Calculated properties

PBEsol run on Rb₃Mn₂Br₇ (rubidium manganese bromide) (I4/mmm), V_Br⁰ center (site 1 of 3), 24-atom simulation cell (remark: not the ground state) finished: calculated width of the largest electronic gap close to EF = 0.813 eV, calculated HOMO-LUMO energy gap ΔEHL = 0.000 eV
r²SCAN+D3(BJ)-ATM run on intermetallic Ca₂Zn₃In (Cm), (010) facet, 4.5 Å thick film finished: surface energy = 1.03 J m⁻²
MACE-MPA-0 (machine-learned potential) run on NaSr2O6I (Fm-3m) finished: polycrystalline longitudinal sound velocity = 5.394 km/s, transverse wave speed cT in a polycrystalline solid = 3.156 km/s, Debye characteristic temperature from elastic data = 433.6 K
r2SCAN run on La₂MnPt₄Si₃ (lanthanum manganese platinum silicide) (P-4m2), Fe_Mn center, site fraction 1/4 (remark: not the ground state) finished: substitution energy = 0.44 eV
r²SCAN+rVV10 run on intermetallic LaCoRhPt₃ (Imma) (remark: not the ground state) finished: net magnetization = 0.46 Bohr magnetons per atom
N12 run on Bi3Te4 (C2/m) finished: near-Fermi-level density of states (DOS, window half-width ≈ 0.4 eV) = 0.437 states/eV per atom
r²SCAN+rVV10 run on LiMnBO3 (P-6), Zn substituting for Li, 1 in 6 (remark: not the ground state; doubtful: the moment doesn't fit the electron count, so bands are partly filled on this k-mesh) finished: net spin magnetisation per cell = 30.28 Bohr magnetons, maximum spin magnetic moment on a single atom = 4.327 Bohr magnetons
v2-sregTM run on BaPdAlSi2 (I-4m2), (100) surface, 8.6 Å film finished: calculated band gap Eg = 0.00 eV
HSE06 run on Rb2Pd3S4 (Fddd), (010) surface, 10.7 Å film finished: calculated band gap Eg = 0.00 eV
r2SCAN run on Zr₄Bi₂Sb (zirconium bismuth antimonide) (I-42d), P_Sb center, site fraction 1/4 finished: substitution energy = -0.96 eV
LDA run on Ni2Ag2In5Bi (P3m1) finished: near-Fermi-level density of states (DOS, window half-width ≈ 0.2 eV) = 0.482 states/eV per atom
r²SCAN+D3(BJ)-ATM run on indium tantalate (Cmmm), (100) facet, 10.1 Å thick film finished: E_vac − E_CBM = 6.40 eV
PBEsol run on Y₂RhSi₃ (yttrium rhodium silicide) (P6₃/mmc), Ca_Y center (next to 12 Si), site fraction 1/8 finished: near-Fermi-level density of states (DOS, window half-width ≈ 0.4 eV) = 0.335 states/eV per atom
GW (G₀W₀@r²SCAN) run on In₂CrO₆ (indium chromium oxide) (I-42m) finished: calculated band gap Eg = 3.35 eV
LDA run on cesium silver indium chloride (I4/mmm), S_Cl center, site fraction 1/18 finished: net spin magnetisation per cell = 1 Bohr magnetons, maximum spin magnetic moment on a single atom = 0.708 Bohr magnetons
r²SCAN-L run on ZrIr2In (P4/mmm), neutral Ir-on-In antisite, 32-atom cell finished: near-Fermi-level density of states (DOS, window half-width ≈ 0.4 eV) = 0.365 states/eV per atom
r2SCAN run on Cu₂HgSnTe₄ (copper mercury tin telluride) (I-42m), Ni_Sn center, site fraction 1/4 (remark: doubtful: the moment doesn't fit the electron count, so bands are partly filled on this k-mesh) finished: net spin magnetisation per cell = 1.749 Bohr magnetons, maximum spin magnetic moment on a single atom = 0.828 Bohr magnetons
HISS run on Rb₅Au₃O₂ (rubidium gold oxide) (Pbam), (100) facet, 14.6 Å thick film finished: E_vac − E_CBM = 1.71 eV
HSE06 run on ordered CdSe₀.₅Te₀.₅ (Pmc2₁), (110) facet, 11.5 Å thick film finished: E_vac − E_CBM = 4.00 eV
r²SCAN+D3(BJ) run on demicheleite-(Cl) (BiSCl) (Pnma) finished: unit-cell parameter a = 7.806 Å, b-axis length = 3.988 Å, unit-cell parameter c = 9.912 Å [expt.: a = 7.751, b = 3.995, c = 9.992 Å (diffraction, on the paper's own axes)]
PET-OMat-S (machine-learned potential) run on ordered Hf₀.₅Ti₀.₅Ag (Cmm2) finished: bulk modulus B = 110 GPa
SOGGA11 run on 21R-SiC (R3m), S substituting for C (site 6 of 7), 4.76% S (remark: doubtful) finished: net spin magnetisation per cell = 0.234 Bohr magnetons, maximum spin magnetic moment on a single atom = 0.007 Bohr magnetons
r2SCAN run on intermetallic Sc₃CoAl₅ (Amm2), V_Al⁰ center (6-fold site), 36-atom simulation cell finished: maximum host-atom displacement Δr_max = 0.607 Å
PBEsol run on Ba₂Br₃I₃Pb (P-62m) finished: volume per atom = 33.9 Å3/atom
HSE06 run on chalcopyrite AgInS2 (I-42d) finished: calculated width of the largest electronic gap close to EF = 1.496 eV, calculated HOMO-LUMO energy gap ΔEHL = 1.496 eV [expt.: band gap = 1.9 eV (chalcopyrite, 298 K, low-temperature form)]
HSE06 run on Ba₃ZnNi₂O₆ (barium zinc nickel oxide) (C2) finished: bulk modulus B = 91 GPa
r²SCAN+D3(BJ)-ATM+SOC run on SnZnS₂ (tin zinc sulfide) (Cm), two-dimensional crystal, number of layers: 3 (remark: doubtful) finished: ionization energy = 6.10 eV
PBEsol run on H₂INa₃ (Immm) finished: transverse wave speed cT in a polycrystalline solid = 1.991 km/s, Debye characteristic temperature from elastic data = 243.1 K
r2SCAN run on Fe3CoP4 (Pm), neutral Fe-on-P antisite (site 1 of 4), 32-atom cell, from the pure elements (remark: doubtful: it includes the strain energy of another functional's geometry) finished: formation enthalpy = 2.43 eV
r²SCAN+SOC run on Hf2Nb2CN3 (P4/mmm), neutral Nb-on-Hf antisite (next to 2 C and 4 N), 32-atom cell, from the pure elements (remark: doubtful: it includes the strain energy of another functional's geometry) finished: formation enthalpy = 1.17 eV
PBEsol run on intermetallic Ir₃PtGa₄ (P4/mmm) finished: volume per atom = 14.0 Å3/atom
HSE06 run on CMo₂N₃Nb₂ (P2/m), (110) facet, 12.7 Å thick film (remark: doubtful: it includes the strain energy of another functional's geometry) finished: surface energy = 2.58 J m⁻²